## As2O6Sr (P-31m), Sn_As defect, 1 in 6
revTPSS results
total magnetic moment per cell: 1 μ_B
largest single-site spin moment (m_max): 0.069 μ_B

## 2H beta-GaSe
r²SCAN+D3(BJ) results
mean atomic volume: 25 Å³/atom
lab value: volume = 24.24 Å³/atom (diffraction)

## Hf2SSe2Te (P3m1), neutral S_Hf defect (next to 3 Se and 3 Te), 24-atom cell, from the pure elements
MACE-MPA-0 (machine-learned potential) results
remark: doubtful: it includes the strain energy of another functional's geometry
E_form: 3.7 eV

## CuF4In (C2/m), (100) facet, 6.9 Å film
DFT-PBEsol results
average nearest-neighbor distance: 2.010 Å
film thickness (nucleus to nucleus): 6.137 Å
minimum interatomic distance: 1.849 Å

## ClNZn2 (P3m1), freestanding sheet, 1 layer
DFT (LDA) results
remark: doubtful: it includes the strain energy of another functional's geometry
ΔE_f: -0.4 eV/atom

## AgAl2Cu (R3m), (11-20) facet, 5.8 Å film
DFT-PBE results
specific surface energy: 1.0 J m-2

## orthorhombic PW, (100) facet, 8.5 Å film
DFT-PBEsol results
average nearest-neighbor distance: 2.432 Å
film thickness (nucleus to nucleus): 7.405 Å
minimum interatomic distance: 2.402 Å

## S2SeSn2Te (P3m1), As_Te defect, 1 in 4
MACE-MPA-0 (machine-learned potential) results
remark: doubtful: it includes the strain energy of another functional's geometry
substitution energy E_sub: 0.7 eV

## CsNaAu2 (P4/mmm)
revPBE results
density of states within about 0.2 eV of the Fermi energy: 0.074 states/eV per atom

## TiVW2N2 (Imm2), (100) surface, 8.4 Å film
DFT-PBE results
density of states within about 0.2 eV of the Fermi energy: 0.723 states/eV per atom

## VW4Ge3Si7 (Cm), neutral Si vacancy (site 6 of 7), 30-atom cell
DFT-PBE results
density of states within about 0.4 eV of the Fermi energy: 0.366 states/eV per atom

## C11b Si2W
DFT-PBE results
mean atomic volume: 14 Å³/atom
lab value: volume = 13.48 Å³/atom (diffraction)

## AgCoO2 (R-3m), neutral v_Ag defect, 28-atom cell
DFT-PBEsol results
mean outward displacement of first-shell atoms from the defect site: 0.045 Å
largest host-atom relaxation distance: 0.045 Å

## Se4TaV (P-6m2), neutral vanadium-on-tantalum antisite defect, under -0.8% of biaxial strain in the (0001) plane, 24-atom cell
DFT (LDA) results
density of states within about 0.4 eV of the Fermi energy: 0.690 states/eV per atom
spin polarization around the Fermi energy: -6.91 %
total magnetic moment per cell: 2.851 μ_B
largest single-site spin moment (m_max): 0.531 μ_B

## As6In8PSb (Cm)
DFT-PBEsol results
remark: doubtful: it includes the strain energy of another functional's geometry
mixing enthalpy with respect to Cm In4PAs3 and Cm In4SbAs3: 4.342 meV/atom

## NbNiSi (F-43m), Ti_Nb defect, 1 in 8
PET-MAD-S 1.6 (machine-learned potential) results
substitution energy E_sub: -1.4 eV

## diamond-cubic Ge (Fd-3m), (111) facet, 10.0 Å film, hydrogen-capped
DFT-PBEsol results
remark: doubtful: it includes the strain energy of another functional's geometry
surface energy referenced to the bulk and molecular H2: 0.275 J m-2

## Mg5CdSeTe5 (Cm)
PBEsol+D3(BJ) results
remark: doubtful: it includes the strain energy of another functional's geometry
mixing enthalpy with respect to Cm Cd6SeTe5 and Cm Mg6SeTe5: 4.451 meV/atom

## B20 CoGe
DFT (LDA) results
mean atomic volume: 12 Å³/atom

## AlB3N4 (Amm2)
RPBE results
calculated widest gap in the density of states around E_F: 3.255 eV
calculated E_LUMO − E_HOMO: 3.255 eV

## LuGa3 (Pm-3m), (111) surface, 12.2 Å film
DFT-PBEsol results
remark: doubtful: it includes the strain energy of another functional's geometry
specific surface energy: 1.1 J m-2

## O5TaV (Pmn21), (100) facet, 7.5 Å film
revPBE results
remark: doubtful: it includes the strain energy of another functional's geometry
specific surface energy: 0.3 J m-2

## Ga2AlInS6 (R3)
DFT-PBEsol results
mean atomic volume: 19 Å³/atom

## In2N3Sc (Cmc21), neutral v_N defect (site 1 of 3), 24-atom cell, from the pure elements
DFT-PBE results
E_form: 2.2 eV